With r2SCAN+rVV10, we obtain for Zr2SiSe6 in P21/c a volume of 26 Å³ per atom.

With r2SCAN meta-GGA, we obtain for V(AsO3)(O2) in Cc a volume of 16 Å³ per atom. Experimentally, V(AsO3)(O2) (P21/c) has a volume of 11.92 Å³/atom (298 K, diffraction).

With r2SCAN+rVV10, we obtain for W<sub>2</sub>S<sub>5</sub> in P3, trigonal a volume of 19 Å³ per atom.

Calculations on La<sub>12</sub>Ni<sub>6</sub>Ru in Im-3, cubic with r2SCAN meta-GGA yield a volume of 26 Å³ per atom.

Calculations on CuPI<sub>5</sub> in P-1, triclinic with r2SCAN+rVV10 yield a volume of 37 Å³ per atom.

Calculations on Hf2NbO6 in P21/c with r2SCAN meta-GGA yield a volume of 12 Å³ per atom.

With r2SCAN+D4, we obtain for La<sub>4</sub>SbO<sub>4</sub>I in Cmmm, orthorhombic a volume of 23 Å³ per atom.

With r2SCAN+U, we obtain for CuFeO(AsO4) in Pnma a volume of 12 Å³ per atom.

With r2SCAN meta-GGA, we obtain for zinc blende GdO a volume of 19 Å³ per atom.

Calculations on Cu5SeS4 in I4/mmm with r2SCAN+rVV10 yield a volume of 15 Å³ per atom.

Calculations on AsTeO<sub>4</sub>Br in P-1, triclinic with r2SCAN+rVV10 yield a volume of 17 Å³ per atom.

Calculations on CsCl-type SrO with r2SCANh yield a volume of 15 Å³ per atom. Experiment gives SrO (Fm-3m) a volume of 14.99 Å³/atom (diffraction).

Calculations on W<sub>2</sub>ReSi in P4<sub>2</sub>/mmc, tetragonal with r2SCAN meta-GGA yield a volume of 15 Å³ per atom.

With r2SCAN meta-GGA, we obtain for KAl<sub>2</sub>SbO<sub>6</sub> in Cm, monoclinic a volume of 12 Å³ per atom.

Calculations on TiPd<sub>3</sub>Zn<sub>2</sub> in P-3m1, trigonal with r2SCAN meta-GGA yield a volume of 14 Å³ per atom.

With r2SCAN+U, we obtain for NaFe<sub>4</sub>In<sub>2</sub>SbO<sub>12</sub> in P2<sub>1</sub>/c, monoclinic a volume of 12 Å³ per atom.

With r2SCAN+rVV10, we obtain for HfCO<sub>4</sub> in P1, triclinic a volume of 13 Å³ per atom.

Calculations on Ti<sub>2</sub>Ni<sub>3</sub>Bi<sub>3</sub> in Imm2, orthorhombic with r2SCAN+rVV10 yield a volume of 20 Å³ per atom.

With r2SCAN meta-GGA, we obtain for WTc<sub>4</sub> in I4/m, tetragonal a volume of 15 Å³ per atom.

Calculations on FeZrF7 in C2/m with r2SCAN+U+rVV10 yield a volume of 13 Å³ per atom.

Calculations on Al(IO3)F2 in P63 with r2SCAN meta-GGA yield a volume of 16 Å³ per atom.

With r2SCAN+U, we obtain for Ti<sub>2</sub>O<sub>3</sub> in C2/m, monoclinic a volume of 11 Å³ per atom. In experiments on Ti2O3 (R-3c), the volume is 10.53 Å³/atom (diffraction).

Calculations on Co<sub>3</sub>Ga<sub>2</sub> in R-3m, rhombohedral with r2SCAN+rVV10 yield a volume of 12 Å³ per atom.

With r2SCAN+U, we obtain for Mg<sub>2</sub>FeO<sub>3</sub> in P2<sub>1</sub>/m, monoclinic a volume of 10 Å³ per atom.

Calculations on Sc<sub>4</sub>BN<sub>5</sub> in Pca2<sub>1</sub>, orthorhombic with r2SCAN meta-GGA yield a volume of 10 Å³ per atom.

With r2SCAN meta-GGA, we obtain for Ca<sub>3</sub>N<sub>2</sub> in P6<sub>3</sub>/mmc, hexagonal a volume of 19 Å³ per atom.

With r2SCAN meta-GGA, we obtain for Fe3H in P-4m2 a volume of 10 Å³ per atom.

With r2SCAN meta-GGA, we obtain for MoMnP in Pnma a volume of 13 Å³ per atom.

Calculations on Pd3Te2 in Cmcm with r2SCAN meta-GGA yield a volume of 20 Å³ per atom.

With r2SCAN+rVV10, we obtain for FeP<sub>3</sub>N<sub>6</sub> in Fdd2, orthorhombic a volume of 11 Å³ per atom.

With r2SCAN meta-GGA, we obtain for Ba3Sr6La6Al6Re4O35 in C2/m a volume of 13 Å³ per atom.

With r2SCAN meta-GGA, we obtain for Nd<sub>2</sub>Zr<sub>3</sub>N<sub>3</sub> in P4/nmm, tetragonal a volume of 17 Å³ per atom.